Calculated properties

With LDA, we obtain for ScCu2GaO4 (P-3m1) a bulk modulus of 163 GPa.

Calculations on Hf2 Ni2 Si3 Ta1 (Cm) (-2.4% biaxial strain parallel to (001)) with PBEsol yield a lattice constant a of 9.353 Å, a lattice constant b of 3.688 Å, a lattice constant c of 12.99 Å, a density of 10.96 g/cm³, a mean distance to the nearest neighbour of 2.385 Å and a shortest distance from Ta to its first shell of neighbours of 2.612 Å.

With PBE+U, we obtain for Ba1 Fe7 O9 (Pmm2) a magnetic moment of 0.23 μB per atom.

With PBE, we obtain for S5 Sb1 Ta1 (Pm) a formation energy of -0.38 eV per atom.

Calculations on Li3 O16 V8 Zn1 (P4̄m2) with PBE+U yield a volume of 10.8 Å³ per atom.

Calculations on Ni1 Pt1 Si4 (R3̄m) (under an applied pressure of 2.5 GPa) with PW91 yield a density of states within about 0.2 eV of the Fermi level of 0.319 states/eV per atom.

With optB88-vdW, we obtain for 2H-WS₂ (P6₃/mmc) a bulk modulus of 62 GPa. In experiments on it, the bulk modulus is 61 GPa.

With PBEsol, we obtain for ScIn4AlN6 (Cm) (remark: doubtful: it includes the strain energy of another functional's geometry) a formation energy of -0.49 eV per atom.

With PBE, we obtain for TaNb3C2N2 (C2/m) a volume of 11.0 Å³ per atom.

With PBE+D3(BJ), we obtain for Nb1 S1 Se1 (P3m1) a volume of 20.0 Å³ per atom.

With r2SCAN, we obtain for HgZnS2 (P63mc) (+2.4% uniaxial strain along [11-20]) a lowest optical phonon at the zone centre (negative if imaginary) of 23.47 cm⁻¹.

With PBE, we obtain for Ga2 La1 Pb2 Zr1 (Amm2) a volume of 25.8 Å³ per atom.

With LDA, we obtain for Ge2 N4 Si1 (Pm) (under uniaxial strain of -1% in the [010] direction) a longest distance from Si to its first shell of neighbours of 1.767 Å and a mean transverse strain of 0.211 %.

Calculations on N3 Ta1 Ti2 (Cm) with PBEsol yield a formation energy of -1.52 eV per atom.

Calculations on HfSiN2O (Cm) (on the lattice of GeSiN2O) with PBE yield a mean distance to the nearest neighbour of 1.776 Å and a mean distance from the Hf site to its 4 nearest neighbours of 2.012 Å.

Calculations on Hf1 O6 Pb1 Ti2 (P4/mmm) with PBE yield a formation energy of -2.32 eV per atom.

With PBE+D3(BJ), we obtain for Mo1 Re1 S2 Se2 (Pm) (+2.4% biaxial strain parallel to (001), zero out-of-plane strain) a density of states within about 0.4 eV of the Fermi level of 0.221 states/eV per atom, an energy relative to the unstrained cell of 14.71 meV/atom and a mean in-plane stress, positive in tension of 5.184 GPa.

With PET-MAD-S 1.6 (machine-learned potential), we obtain for As1 Cl1 Mg1 Zn1 (P3m1) (under an applied pressure of 1.5 GPa) a volume of 23.0 Å³ per atom.

With PET-OMAD-S (machine-learned potential), we obtain for ordered Ta₀.₅Nb₀.₅C (P6̄m2) (remark: without LO-TO splitting) a highest zone-center phonon of 737 cm⁻¹.

With PBE, we obtain for cubic LaAlO₃ (Pm3̄m) (remark: without LO-TO splitting) a highest zone-center phonon of 639 cm⁻¹.

With optB88-vdW, we obtain for PbTiO2Se (P4/mmm) a computed band gap of 0.00 eV.

With EAM (force field), we obtain for CoPt3Ni2 (P2/m) (remark: without LO-TO splitting) a highest zone-center phonon of 245 cm⁻¹.

Calculations on ordered Mg₀.₅Zn₀.₅O (R3m) (+2.4% biaxial strain parallel to (0001), zero out-of-plane strain) with PBE0@PBE yield a computed smallest direct gap of 4.029 eV. Experiment gives Mg0.5Zn0.5O (alloy, P63mc) a band gap of 4.5 eV (film).

With PET-OMat-S (machine-learned potential), we obtain for TaNbN2 (Imm2) a formation energy of -1.12 eV per atom.